monoclinic SnF2: theory against experiment

Debye temperature. Calculations give 206 K with r²SCAN. Measurements give 198.4 K (monoclinic, single crystal, 293 K, from elastic constants, from Hill average velocities).

Density. Calculations give 5.2 g/cm³ with r²SCAN+rVV10 and 4.93 g/cm³ with r²SCAN. Experiment gives 4.87 g/cm³ (monoclinic, single crystal), 4.85 g/cm³ (293 K), 4.8749 g/cm³ (monoclinic, single crystal, 293 K, buoyancy) and 4.875 g/cm³ (monoclinic, single crystal, 293 K, X-ray).

Cohesive energy. Calculations give 4.15 eV/atom with r²SCAN+rVV10 and 4.07 eV/atom with r²SCAN. Measurements give 3.81 eV per atom (heats of formation).

Poisson's ratio. Calculations give 0.21 with r²SCAN. Experiment gives 0.216 (monoclinic, single crystal, 293 K, Hill average of single-crystal constants, ultrasonic pulse).

Bulk modulus. Calculations give 17.9 GPa with r²SCAN. In the lab it is 17.19 GPa (monoclinic, single crystal, 293 K, adiabatic, Hill average of single-crystal constants, ultrasonic pulse).

Volume. Calculations give 17.59 Å³/atom with r²SCAN and 16.68 Å³/atom with r²SCAN+rVV10. In the lab it is 17.76 Å³/atom (diffraction).